Computed values

Formula; Space group; System; experiment; Theory; Remark; Result
Ga6Al15SiP20; #8; -; -; HSE06; -; "computed largest energy gap near the Fermi level 1.766 eV; computed E_LUMO − E_HOMO 0.000 eV"
Na5AuBrCl3; Cm; -; -; HSE06; -; "average distance from Cl to its 6 nearest neighbors 2.861 Å; average distance from Br to its 6 nearest neighbors 2.954 Å"
Zr2TaTe6; C2/m; sheet, 1 layer; -; LDA; -; work function Φ 4.78 eV
cesium magnesium indium arsenide (CsMgInAs2); #12; (010) slab, 6.6 Å film; -; MS0; -; work function Φ 3.68 eV
Y2ScGaN; P4/mmm; neutral Ga-on-N antisite, 30-atom cell; -; r2SCAN; -; average DOS within approximately ±0.4 eV of the Fermi level 0.498 states/eV per atom
niobium sulfide (NbS); #164; substitutional iodine impurity at the sulfur site (IS), 1 in 18; -; rev-vdW-DF2; doubtful: it includes the strain energy of another functional's geometry; energy of substitution 3.79 eV
Sc3InN4; Pmmn; Sn substituting for Sc (site 2 of 3), 1 in 12; -; SG4; -; energy of substitution 4.48 eV
ordered KHfBr0.5Cl2.5; #38; -; -; MS-B86bl; doubtful: it includes the strain energy of another functional's geometry; enthalpy of mixing ΔH_mix from the P63/mmc end members KHfCl3 and KHfBr3 -1.821 meV atom⁻¹
intermetallic Co3Al4; #12; -; -; r²SCAN+rVV10; -; average DOS within approximately ±0.4 eV of the Fermi level 0.667 states/eV per atom
Ca6Pd2Ge; P-62m; (10-10) surface, 20.1 Å film; -; BEEF-vdW; -; work function Φ 2.91 eV
CaCu2Bi2O4Se2; I4/mmm; neutral Bi-on-Cu antisite, 33-atom cell, from the pure elements; -; r2SCAN; doubtful: it includes the strain energy of another functional's geometry; formation energy 1.28 eV
ThNF; #166; -; band gap 3.0 eV (approximate experimental value); HISS; -; "computed largest energy gap near the Fermi level 3.712 eV; computed E_LUMO − E_HOMO 3.712 eV"
Ta2NbSbO10; #6; -; -; PBEsol; -; mean atomic volume 16.5 Å^3/atom
titanium platinum selenide (Ti2PtSe6); #162; -; -; r²SCAN+rVV10; doubtful: the gap is so narrow that the bands may be inverted; electron band mass 1.13 m_0
hafnium niobium molybdenum carbide (Hf2NbMoC4); #160; (11-20) slab, 4.8 Å film; -; AM05; -; work function Φ 3.58 eV
1T-SnSSe; -; neutral tin-on-selenium antisite (SnSe), 27-atom cell, from the pure elements; -; rev-vdW-DF2; doubtful; formation energy 0.92 eV